## Sc3BSn (space group Pm-3m), uniaxial strain ε = +2% along [111]
r2SCAN results
remark: without LO-TO splitting
ω_max(Γ): 476 cm⁻¹

## tin(IV) selenide, two-dimensional (2D) nanosheet, biaxial in-plane strain ε = +2.4%
LDA results
remark: without LO-TO splitting
ω_max(Γ): 251 cm⁻¹

## NaCa2LaTi4O12 (space group P-42m)
SevenNet-0 (machine-learned potential) results
remark: without LO-TO splitting
ω_max(Γ): 785 cm⁻¹

## sodium bismuth sulfide (space group R-3m), biaxially strained by -1.5% in the (0001) plane, cell otherwise fixed
PBE results
remark: without LO-TO splitting
ω_max(Γ): 256 cm⁻¹

## ordered HgS0.5Se0.5 (space group P3m1), +2.4% (0001) biaxial strain
PBE results
remark: without LO-TO splitting
ω_max(Γ): 217 cm⁻¹

## PbSnSe2 (space group R-3m)
PET-OMat-S (machine-learned potential) results
remark: without LO-TO splitting
ω_max(Γ): 136 cm⁻¹

## Hg2ZnTe3 (space group C2)
PET-OMat-S+D3(BJ) (machine-learned potential) results
remark: without LO-TO splitting
ω_max(Γ): 199 cm⁻¹

## SrPbHf2O6 (space group P4/mmm)
SevenNet-l3i5 (machine-learned potential) results
remark: without LO-TO splitting
ω_max(Γ): 734 cm⁻¹

## CsNiCl3-type caesium cadmium bromide
PBE results
remark: without LO-TO splitting
ω_max(Γ): 168 cm⁻¹

## Cs4HfGeCl12 (space group R-3m)
PET-OMat-S (machine-learned potential) results
remark: without LO-TO splitting
ω_max(Γ): 315 cm⁻¹

## Sb2SSeTe (space group R3m)
PBE+D3(BJ) results
remark: without LO-TO splitting
ω_max(Γ): 212 cm⁻¹

## CaSrZr2O6 (space group Cmmm)
PBEsol results
remark: without LO-TO splitting
ω_max(Γ): 759 cm⁻¹

## RuCuAl2 (space group P4/mmm), -3% biaxial strain in the (100) plane
PBEsol results
remark: without LO-TO splitting
ω_max(Γ): 455 cm⁻¹

## NiCoF2Cl2 (space group Cmmm)
MACE-MPA-0 (machine-learned potential) results
remark: without LO-TO splitting
ω_max(Γ): 396 cm⁻¹

## rock-salt MgSe (space group Fm-3m), +2.4% biaxial strain in the (111) plane, other dimensions held
PBEsol results
remark: without LO-TO splitting
ω_max(Γ): 163 cm⁻¹

## zirconium silicon telluride (space group P4/nmm), -0.5% (100) biaxial strain
LDA results
remark: without LO-TO splitting
ω_max(Γ): 342 cm⁻¹

## TaSbO5 (space group Pm), -3% (001) biaxial strain
PBEsol results
remark: without LO-TO splitting
ω_max(Γ): 978 cm⁻¹

## ZnCd3Se2Te2 (space group P3m1)
PBE results
remark: without LO-TO splitting
ω_max(Γ): 182 cm⁻¹

## Sc2InN3 (space group I4/mmm)
PBE results
remark: without LO-TO splitting
ω_max(Γ): 559 cm⁻¹

## lead pyrovanadate (space group Fd-3m)
PBE results
remark: without LO-TO splitting
ω_max(Γ): 666 cm⁻¹

## Si (space group Ia-3), at 1.5 GPa
SCC-DFTB (tight binding) results
remark: without LO-TO splitting
ω_max(Γ): 474 cm⁻¹
expt.: Si (diamond cubic, Fd-3m) at ambient pressure: highest zone-centre phonon 520 cm⁻¹ (single crystal, micro-Raman)

## YHF (space group F-43m)
LDA results
remark: doubtful; without LO-TO splitting
ω_max(Γ): 988 cm⁻¹

## platinum(IV) oxide, two-dimensional (2D) nanosheet, biaxial in-plane strain ε = -0.8%
PBEsol results
remark: without LO-TO splitting
ω_max(Γ): 588 cm⁻¹

## Au3Pb (space group Fm-3m)
PBEsol results
remark: without LO-TO splitting
ω_max(Γ): 99 cm⁻¹